Computed values

At the Tersoff (force field) level, 8H-carborundum [P6₃mc, No. 186] (biaxially strained by +1.5% in the (0001) plane) shows an atomic volume of 10.6 A^3/atom. In the lab, unstrained SiC (8-layer polytype, P63mc) shows a volume of 10.34 Å³/atom (diffraction).